## CrGa₂S₄ (space group #164), biaxially strained by -1.5% in the (0001) plane
HSE06 results
calculated band gap: 0.00 eV

## Te (space group #152)
PET-OMat-S (machine-learned potential) results
volume: 35.2 Å³ per atom
observed: volume = 33.99 Å³/atom (diffraction)

## SnSiGe₂ (space group #31)
PBEsol results
highest zone-centre vibration of the computed cell: 377.8 cm⁻¹
energy of mixing from SnGe and SiGe in the Pmna structure: 36.67 meV/atom

## TiAgAl₅ (space group #123)
SCAN results
formation energy: -0.17 eV per atom

## Mg₃ZnO₄ (space group #47), biaxially strained by -2.4% in the (001) plane
HSE06 results
calculated smallest direct gap: 5.652 eV

## Na₂CuPS₄ (space group #121)
mBJ results
electron effective mass: 0.78 electron masses

## Ag₂Cu (space group #140)
HSE06 results
remark: without LO-TO splitting
highest zone-center phonon: 245 cm⁻¹

## Ti₃Zn₂Ge (space group #123)
LAK results
calculated band gap: 0.00 eV